First-principles data

* MoReS₃Se (space group P3m1): PBE+D3(BJ) DOS within ~0.2 eV of EF 0.515 states/eV per atom, electron spin polarization in an energy window around EF 15.06 %, largest atomic spin magnetic moment 0.379 Bohr magnetons
* Ru: DFT-r2SCAN DOS within ~0.2 eV of EF 0.786 states/eV per atom, mean magnitude of the group velocity on the Fermi surface 6.683 10⁵ m/s, modulus of rigidity (Hill average) 212.4 GPa, Hill Young's modulus EH 527.5 GPa, C11 614.1 GPa, C12 194.0 GPa [experiment: shear modulus = 170 GPa (296 K), Young's modulus = 414 GPa (annealed), C11 = 576.3 GPa, C12 = 188 GPa (hcp, 300 K)]
* K₂OsI₅Br (space group I4mm): DFT-PBE DOS within ~0.2 eV of EF 0.575 states/eV per atom, electron spin polarization in an energy window around EF -98.96 %, largest atomic spin magnetic moment 1.284 Bohr magnetons
* TiTaSiGe (space group Pmmm): r²SCAN+rVV10 DOS within ~0.2 eV of EF 0.452 states/eV per atom
* Ta₆CN₂ (space group P312): DFT-PBEsol DOS within ~0.2 eV of EF 0.294 states/eV per atom
* AuCuSn₂ (space group Imm2), -1.5% uniaxial strain along [010]: optB88-vdW DOS within ~0.2 eV of EF 0.344 states/eV per atom, E(ε) − E(0) 1.553 meV per atom, applied uniaxial stress (σ > 0 for tension) -1.589 GPa
* Cu₆SnSb (space group Pmm2), -1.5% uniaxial strain along [001]: DFT-PBE DOS within ~0.2 eV of EF 0.225 states/eV per atom, applied uniaxial stress (σ > 0 for tension) -1.131 GPa
* Ba₂BiTaO₆ (space group P4/mmm), at 5 GPa: DFT-r2SCAN (remark: doubtful) DOS within ~0.2 eV of EF 0.099 states/eV per atom
* Nb2VN3 (space group P-3m1), at 1.5 GPa: DFT-PBEsol DOS within ~0.2 eV of EF 0.596 states/eV per atom
* CuO (space group P4₂/mmc), -1.5% biaxial strain in the (001) plane: PBEsol+D3(BJ) DOS within ~0.2 eV of EF 0.559 states/eV per atom, mean magnitude of the group velocity on the Fermi surface 2.994 10⁵ m/s
* Cu₃Rh (space group R3̄m): DFT (LDA) DOS within ~0.2 eV of EF 0.690 states/eV per atom, mean magnitude of the group velocity on the Fermi surface 4.155 10⁵ m/s
* LiPt₂Sn (space group Fm3̄m): DFT-r2SCAN DOS within ~0.2 eV of EF 0.409 states/eV per atom, mean magnitude of the group velocity on the Fermi surface 8.494 10⁵ m/s